Sr2LaNbO6 in No. 87 by r2SCAN+D3(BJ) -> lowest zone-centre optic mode frequency (negative when imaginary) -127.6 1/cm, average ε∞ 4.317, long-wavelength index of refraction (isotropic average) 2.078, ne − no 0.031
K2CdGeS4 in No. 82 by PBEsol -> lowest zone-centre optic mode frequency (negative when imaginary) 58.12 1/cm, average ε∞ 4.672, long-wavelength index of refraction (isotropic average) 2.162, ne − no -0.101
TiAg2Au in No. 139 by PBEsol -> net magnetic moment μ 0.09 μ_B/atom
CsH2P in No. 8 by r2SCAN -> V/N 22.5 Å³/atom
potassium tetrachlorozincate (K2ZnCl4) in No. 139, in the unit cell of Rb2ZnCl4 by PET-OMat-S (machine-learned potential) -> lowest zone-centre optic mode frequency (negative when imaginary) 20.07 1/cm
Tc2As3P5 in No. 1 by HISS -> V/N 16.7 Å³/atom
PdPt3Ag2Ga2 in I4mm by r2SCAN+SOC -> calculated electronic band gap 0.00 eV
chromium dioxide (CrO2) in No. 205 by TM -> V/N 8.8 Å³/atom; vs experiment: CrO2 (P42/mnm): volume 9.50 Å³/atom (diffraction)
trifluorosilane (SiHF3) in No. 36, at p = 1.5 GPa by r2SCAN+D3(BJ) -> lowest zone-centre optic mode frequency (negative when imaginary) 57.64 1/cm
Hf3Si2 in No. 127, +0.5% biaxial strain parallel to (001) by vdW-DF-cx -> density of states N(E) averaged over approximately EF ± 0.2 eV 0.710 states/eV per atom, strain energy Es 0.651 meV atom⁻¹, average of the two in-plane principal stresses (tension taken as positive) 1.103 GPa
1T-zirconium ditelluride in No. 164, +3% uniaxial deformation along [1-100] by HSE06+D3(BJ) -> calculated electronic band gap 0.00 eV
ZrNb in No. 129 by SOGGA -> density of states N(E) averaged over approximately EF ± 0.2 eV 1.420 states/eV per atom, average Fermi velocity 3.933 10⁵ m/s
Sn2PbGeSe2Te2 in Pm by TM (remark: doubtful) -> effective mass of electrons 0.28 mₑ
LiCuGa2S4 in No. 121 by LDA -> calculated electronic band gap 1.21 eV
Cd2SeS in No. 115, 3/3 superlattice by r2SCAN -> κL (⊥ c, 300 K) 7.623 W/m-K
W4Rh in I4/m by rev-vdW-DF2 -> lowest zone-centre optic mode frequency (negative when imaginary) 108.1 1/cm
Mg3AlGaO6 in No. 160 by OFR2 -> ΔEf -2.53 eV atom⁻¹
CoAgSn4 in P4/mmm by HSE06 -> lowest zone-centre optic mode frequency (negative when imaginary) 44.36 1/cm
chalcopyrite CdGeP2 in I-42d by HSE06 -> calculated Eg (direct) 1.670 eV; vs experiment: band gap 1.8 eV
scandium tantalate (ScTaO4) in No. 15, in the unit cell of LuTaO4 by HSE06 -> calculated Eg (direct) 5.453 eV
B4AsP3 in Cm by RPA@r2SCAN -> ΔEf -0.40 eV atom⁻¹
ZrSn2GeO8 in No. 82 by MACE-MPA-0 (machine-learned potential) -> lowest zone-centre optic mode frequency (negative when imaginary) 51.60 1/cm
Cs2PbBrCl2I in No. 44 by PET-OMAD-S (machine-learned potential) -> maximum zone-centre phonon frequency ω_max of the modelled cell 176.2 1/cm
Ca2Cd3ZnO6 in C2 by r2SCAN -> Debye temperature from elastic constants 244.9 K